Computed values

1. Cr3 N8 Ta4 W1 [P-6m2]: MS2 net magnetic moment μ 0.2 μB per atom
2. CuAu-ordered Ga2AsP [P-4m2]: DFT (PBE) average volume per atom 22 Å3/atom
3. Hg1 Sr1(110) [Pm-3m], film 5.7 angstroms in thickness: DFT (PBEsol) (remark: doubtful: it includes the strain energy of another functional's geometry) γ_surf 0.6 J/m²
4. Ga2 In1 S1 Se2 [Cm], atomically thin sheet, layer number N = 1: r2SCAN+rVV10 conduction-band effective mass 0.22 m0
5. N2 W1 Zr1 [P-6m2]: RPBE DOS near EF (about ±0.4 eV) 0.370 states/eV per atom
6. MnP-type PtSi(010), film 3.6 angstroms in thickness: DFT (LDA) electron work function 5.2 eV [expt.: PtSi (Pnma): work function = 5.4 eV (300 K)]
7. Mo1 N1 [P63/mmc], O substituting for N (ON), with 6.25% oxygen: DFT (PBE) lattice parameter a 2.862 angstrom, c-axis length 11.44 angstrom, mean distance between the dopant and its 6 nearest neighbours 2.240 angstrom, ΔV/V (per-atom volumes) 0.405 %
8. zinc-blende AlAs(110) [F-43m], film 4.0 angstroms in thickness: MS2 E_vac − E_CBM 3.6 eV [expt.: AlAs (F-43m): electron affinity = 3.5 eV (approximate value)]
9. cubic TaC: DFT (PBEsol) (remark: doubtful) DOS near EF (about ±0.4 eV) 0.304 states/eV per atom
10. H1 K1(001) [Fm-3m], film 22.4 angstroms in thickness: r2SCAN+D3(BJ) (remark: doubtful: the cell, or its vacuum, may be too small for this result) computed minimum direct band gap 3.945 eV
11. C49-TiSi2(100), film 3.5 angstroms in thickness: DFT (LDA) DOS near EF (about ±0.2 eV) 1.142 states/eV per atom
12. Cu1 Ga2 N4 Si1 [P-6m2]: PET-OMAD-S (machine-learned potential) lowest q = 0 optical phonon frequency ν_opt (minus sign if imaginary) 66.73 cm^-1
13. Al4 In1 Sb5 [Cm], neutral Al vacancy (VAl) (site 1 of 4), supercell size: 30 atoms, reference: pure elements: revTPSS (remark: doubtful: it includes the strain energy of another functional's geometry) E_f 2.5 eV
14. Br2 Ni1 [R-3m]: PBE+D3(BJ) average volume per atom 23 Å3/atom [expt.: volume = 24.21 Å³/atom (diffraction)]
15. Hf1 Mo1 Si1(010) [Pnma], film 5.2 angstroms in thickness: DFT (PBE) electron work function 4.0 eV
16. B2 C1 Se1 [R3m]: rev-vdW-DF2 lattice parameter a 2.969 angstrom, c-axis length 17.66 angstrom, ρ_calc 4.162 g/cm^3, mean nearest-neighbour (NN) spacing 1.743 angstrom, average interlayer spacing 5.887 angstrom